Computed values

Q: What does PBE+D3(BJ) give for As1 Cl4 N2 P1 (Cm)?
A: The calculated direct band gap is 3.017 eV.

Task: estimate the SCAN result for Ir2 Pd1 (I4/mmm).
Answer: electronic DOS in a window of about ±0.2 eV centered on the Fermi energy 1.196 states/eV per atom

Q: What does vdW-DF-cx give for CaCl2-type CaBr2 (Pnnm) (-1.2% biaxial strain in the (100) plane)?
A: The harmonic mean of the directional hole effective masses is 1.020 mₑ, the E(ε) − E(0) is 0.904 meV per atom and the avg. in-plane stress (+ = tension) is -0.382 GPa.

Q: What does GGA-PBE give for C1 Si1 Zr2 (Pmmn) (under 4.5 GPa)?
A: The electronic DOS in a window of about ±0.2 eV centered on the Fermi energy is 0.268 states/eV per atom.

Task: estimate the r²SCAN result for B4 C4 Sc1 Sr1 (P4/m).
Answer: electronic DOS in a window of about ±0.2 eV centered on the Fermi energy 0.099 states/eV per atom

Task: estimate the PW91 result for Sr2RuNbO6 (P4/mmm) (+2% uniaxial strain along [110]).
Answer: electronic DOS in a window of about ±0.2 eV centered on the Fermi energy 0.240 states/eV per atom, spin polarization P close to the Fermi level -49.55 % and largest on-site spin moment 0.885 Bohr magnetons

Task: estimate the MEAM (force field) result for Fe3Co4Ni5 (P2/m) (+3% shear strain between [001] and [010]).
Answer: E(ε) − E(0) 3.592 meV per atom and shear stress 3.408 GPa

Q: What does PBEsol+U give for lithium niobate-type magnesium titanate?
A: The volume is 10 A^3/atom.
In experiments on MgTiO3 (R-3), the volume is 10.25 Å³/atom (diffraction).

Task: estimate the GGA-PBEsol result for ordered Hf₀.₅Zr₀.₅O₂ (P4̄m2) (under 8 GPa).
Answer: relative volume change -3.656 %

Task: estimate the PBEsol+D3 result for LiZnP (lithium zinc phosphide) (F4̄3m).
Answer: volume 15 A^3/atom
As measured, it has a volume of 16.08 Å³/atom (diffraction).

Task: estimate the GGA-PBEsol result for Ga3 In1 N6 Sc2 (Pm) ((010) biaxial strain, ε = -1.5%).
Answer: d_max from Sc to its first coordination shell 2.247 Å and lattice strain perpendicular to the (010) planes 0.920 %

Q: What does GGA-PBE give for Pb5 S4 Se2 Sn1 (C2/m) (uniaxial strain ∥ [010]: -1.5%)?
A: The volume is 28 A^3/atom.